Q: What does DFT (PBE) give for NiSi in Pmmn?
A: The lattice constant a is 3.031 Å, the lattice constant b is 3.279 Å, the lattice constant c is 4.712 Å, the density is 6.154 g/cm³, the mean distance to the nearest neighbour is 2.353 Å and the shortest distance from Ni to its first shell of neighbours is 2.353 Å.
Experimentally, it has a = 3.021 Å (synchrotron powder XRD, on the paper's own axes). Experimentally, NiSi (Pnma) has a density of 5.93 g/cm³.

Task: estimate the DFT (PBEsol) result for Nb$_{4}$P$_{2}$O in P$\bar{6}$m2, #187 (under an applied pressure of 8 GPa).
Answer: lattice constant a 3.432 Å, lattice constant c 10.16 Å, density 7.203 g/cm³, mean distance to the nearest neighbour 2.229 Å, shortest distance from O to its first shell of neighbours 1.981 Å and longest distance from O to its first shell of neighbours 2.125 Å

Task: estimate the DFT (PBE) result for 6H-ZnS.
Answer: lattice constant a 3.845 Å, lattice constant c 18.86 Å, density 4.020 g/cm³ and mean distance to the nearest neighbour 2.355 Å
In the lab, it shows a = 3.82, c = 18.72 Å (6H) and a density of 4.099 g/cm³ (6H).

Task: estimate the DFT (PBEsol) result for CsCuCl3 in C2221 (+1% biaxial strain in the (001) plane).
Answer: lattice constant a 7.306 Å, lattice constant b 12.12 Å, lattice constant c 11.81 Å, density 3.847 g/cm³, mean distance to the nearest neighbour 2.484 Å and shortest distance from Cl to its first shell of neighbours 2.206 Å

Q: What does DFT (PBEsol) give for SnGe in F222, #22 ((100)-plane biaxial strain: -1.2%)?
A: The lattice constant a is 3.069 Å, the lattice constant b is 7.526 Å, the lattice constant c is 23.24 Å, the density is 7.102 g/cm³, the mean distance to the nearest neighbour is 2.750 Å and the shortest distance from Sn to its first shell of neighbours is 2.805 Å.

Task: estimate the DFT (PBEsol) result for HgZn3S4 in P-4m2 (-2.4% biaxial strain in the (001) plane).
Answer: lattice constant a 3.764 Å, lattice constant c 11.41 Å, density 5.392 g/cm³, mean distance to the nearest neighbour 2.336 Å, shortest distance from S to its first shell of neighbours 2.306 Å and longest distance from S to its first shell of neighbours 2.518 Å

Task: estimate the DFT (PBEsol) result for BaPbRu$_{2}$O$_{6}$ in I$\bar{4}$2m, #121.
Answer: lattice constant a 5.585 Å, lattice constant c 7.935 Å, density 8.625 g/cm³ and mean distance to the nearest neighbour 2.115 Å

Q: What does DFT (PBEsol) give for Na$_{2}$TaBiO$_{6}$ in Fm$\bar{3}$m, #225 (under an applied pressure of 12 GPa)?
A: The lattice constant a is 7.896 Å, the density is 7.176 g/cm³, the mean distance to the nearest neighbour is 2.112 Å and the mean distance from the Bi site to its 6 nearest neighbours is 2.017 Å.